Simulation summary

* CaCoAuSi2 [I-4m2]: N12 density of states within about 0.4 eV of the Fermi level 0.599 states/eV per atom, spin polarisation near the Fermi level -13.55 %, largest spin moment on one atom 0.820 μB
* AlB2-type CrB₂ [P6/mmm]: DFT (PBEsol) density of states within about 0.4 eV of the Fermi level 0.768 states/eV per atom, spin polarisation near the Fermi level 41.84 %, largest spin moment on one atom 0.557 μB, magnetocrystalline anisotropy (positive for an easy axis) 0.019 meV/atom, magnetocrystalline anisotropy per volume (positive for an easy axis) 0.415 MJ/m³, orbital moment of the most magnetic element -0.015 μB [measured: ordered moment = 0.5 μB (hexagonal C32 (AlB2-type), single crystal, for Cr, neutron scattering)]